First-principles data

1. Ta4Ru2NiPdSn4 (I-4, tetragonal): GGA-PBEsol volume 19 Å³/atom
2. G-phase MnAl12: LAK density of states within about 0.4 eV of the Fermi level 0.254 states/eV per atom
3. SrPd5Ga2 (Immm, orthorhombic), +1.2% biaxial strain parallel to (100): r²SCAN density of states within about 0.2 eV of the Fermi level 0.293 states/eV per atom, energy relative to the unstrained cell 2.828 meV/atom, mean in-plane stress, positive in tension 2.026 GPa
4. LaRuRhPt3 (Imma): r²SCAN bulk modulus 195 GPa
5. PuCo3 (R-3m, rhombohedral), +0.5% biaxial strain parallel to (0001): GGA-PBEsol (remark: doubtful) calculated band gap 0.0 eV
6. Na2Zn2AsP (P-4m2, tetragonal): SevenNet-l3i5 (machine-learned potential) volume 20 Å³/atom
7. LuSe2 (Pma2, orthorhombic): r²SCAN formation energy -1.7 eV/atom
8. C12H12Cl4AuN2 (P-1, triclinic), pressurized to 1 GPa: r2SCAN+D3(BJ) lattice constant a 6.551 Å, lattice constant b 7.277 Å, lattice constant c 8.134 Å, density 2.554 g/cm³, mean distance to the nearest neighbour 1.304 Å, shortest distance from C to its first shell of neighbours 1.078 Å
9. TiOF2 (Cmmm), on the lattice of NbOF2: LAK calculated band gap 2.0 eV [observed: unstrained TiOF2 (cubic, Pm-3m): band gap = 2.97 eV (powder, UV-Vis diffuse reflectance)]
10. CuTa2Sb3 (P-4m2, tetragonal): r²SCAN bulk modulus 136 GPa
11. Cd3MgS2Te2 (R3m, rhombohedral): r2SCAN+rVV10 calculated band gap 0.6 eV
12. KLuO2 (P63/mmc, hexagonal): MACE-MPA-0 (machine-learned potential) formation energy -3.0 eV/atom
13. HfAuCuIn (F-43m, cubic): GGA-PBEsol Poisson's ratio (Hill average) 0.383, longitudinal speed of sound in a polycrystal 3.813 km/s, transverse speed of sound in a polycrystal 1.658 km/s, elastic Debye temperature 215.5 K
14. IrIn2BiO8 (Cmmm), +0.8% biaxial strain in the (001) plane: HSE calculated band gap 1.4 eV
15. Cd3In (Pm-3m, cubic): SevenNet-l3i5 (machine-learned potential) (remark: without LO-TO splitting) highest zone-center phonon 78 cm-1
16. VAg6In (P4/mmm, tetragonal): MACE-MPA-0 (machine-learned potential) (remark: not the ground state) lowest optical phonon at the zone centre (negative if imaginary) 65.00 cm⁻¹
17. CaMg2Hf9P3 (P-3m1, trigonal): GGA-PBEsol density of states within about 0.4 eV of the Fermi level 0.673 states/eV per atom
18. Hf3Ta2Co2 (C2/m), at 4 GPa: GGA-PBEsol volume 17 Å³/atom
19. SrBaZrVO6 (F-43m, cubic): vdW-DF-C09 density of states within about 0.2 eV of the Fermi level 0.326 states/eV per atom, spin polarisation near the Fermi level 90.50 %, largest spin moment on one atom 0.881 μB
20. Au2InSb (P4/mmm): PBEsol+D3(BJ) volume 22 Å³/atom
21. Ca3Zn2As4 (C2/m, monoclinic): r²SCAN lattice constant a 15.43 Å, lattice constant b 4.169 Å, lattice constant c 6.748 Å, density 4.577 g/cm³, mean distance to the nearest neighbour 2.683 Å, β of the conventional cell 113.0 °
22. Hf2NiCu3AlGa (P3m1, trigonal), pressurized to 5 GPa: CHGNet 0.3.0 (machine-learned potential) volume 15 Å³/atom
23. Li4RhO4 (I4/m, tetragonal): SevenNet-l3i5 (machine-learned potential) (remark: without LO-TO splitting) highest zone-center phonon 676 cm-1
24. Sr8Ir4Fe3Co (R3m, rhombohedral): rVV10 magnetic moment 0.6 μB/atom
25. PdRuF6 (P312, trigonal): r²SCAN volume 13 Å³/atom
26. InB3N4 (Amm2, orthorhombic): GFN1-xTB (tight binding) (remark: doubtful: it relaxed to a cell whose proportions differ from the given one's by over 8%) volume 12 Å³/atom
27. CrZn3 (I4/mmm, tetragonal), moments aligned ferromagnetically: GGA-PBEsol magnetic moment 0.6 μB/atom
28. hcp Ni (P63/mmc), +2.25% shear strain between [0001] and [1-100]: rev-vdW-DF2 calculated band gap 0.0 eV [observed: unstrained Ni (Fm-3m): band gap = 0 eV (a metal, no gap)]
29. Sc2Se2Te (Immm, orthorhombic), +0.5% biaxial strain parallel to (001): r²SCAN volume 27 Å³/atom
30. Ca2Ag (I4/mcm, tetragonal): r²SCAN volume 31 Å³/atom
31. Nb2MoAl (P42/mmc): r²SCAN calculated band gap 0.0 eV
32. Ba4ZnAg2Al (C2, monoclinic): MACE-MPA-0 (machine-learned potential) formation energy -0.2 eV/atom